Q: What does r²SCAN give for BaCd2F6 (Immm)?
A: The frequency of the lowest Γ-point optical mode (negative values denote imaginary frequencies) is 79.88 cm⁻¹, the average electronic part of the relative permittivity is 2.543 and the mean long-wavelength refractive index is 1.595.

Q: What does r²SCAN give for AuZn5 (P-62m) (at 5 GPa)?
A: The electronic DOS in a window of about ±0.2 eV centered on the Fermi energy is 0.152 states/eV per atom.

Task: estimate the EAM (force field) result for TaNi2Cu (I-4m2, #119).
Answer: arithmetic mean of the Voigt and Reuss shear moduli 73.86 GPa, polycrystalline Young's modulus (Hill) 197.1 GPa, second-order elastic constant C11 285.4 GPa, second-order elastic constant C12 209.4 GPa, second-order elastic constant C13 154.3 GPa and second-order elastic constant C33 219.2 GPa

Q: What does HSE give for MgTiSiO5 (Cc, #9)?
A: The theoretical VBM–CBM gap is 4.72 eV.

Q: What does GGA-PBEsol give for La6Al2CO (Fm-3m, #225) (remark: doubtful: the cell and its end members may not have kept one structure)?
A: The enthalpy of mixing ΔH_mix from the Pm-3m end members La3AlC and La3AlO is -33.82 meV/atom.

Q: What does MACE-MPA-0 (machine-learned potential) give for BaMg2Au (Cmcm, #63)?
A: The frequency of the lowest Γ-point optical mode (negative values denote imaginary frequencies) is 43.88 cm⁻¹.

Task: estimate the r²SCAN result for KInMo2O8 (P-3m1).
Answer: E_f -2.13 eV atom⁻¹

Task: estimate the PET-MAD-S 1.6 (machine-learned potential) result for zinc-blende ZnS (+3% [110] uniaxial strain).
Answer: volume per atom 19.8 Å³/atom
In the lab, unstrained ZnS (F-43m) shows a volume of 19.84 Å³/atom (diffraction).